formula  symmetry  system  functional  result  measured
FePdNi  Imm2  -  MACE-MPA-0 (machine-learned potential)  lowest optical phonon at the zone centre (negative if imaginary) 139.7 cm⁻¹  -
trigonal ordered MoS1.5Se0.5  P3m1  -3% strain applied along the [0001] axis  vdW-DF-cx  hole mass (harmonic mean over directions) 0.675 m_e; energy relative to the unstrained cell 3.478 meV/atom; uniaxial stress, positive in tension -2.264 GPa  -
Zr3O  R-3c  -  GGA-PBE  volume 18 Å³ per atom  volume = 17.83 Å³/atom (diffraction)
cubic MgLi  Pm-3m  lattice parameters set to MgAg values  optB88-vdW  density of states within about 0.2 eV of the Fermi level 0.397 states/eV per atom; mean Fermi velocity 9.338 10⁵ m/s; shear modulus (Hill average) 21.64 GPa; transverse speed of sound in a polycrystal 3.910 km/s; elastic Debye temperature 490.0 K  -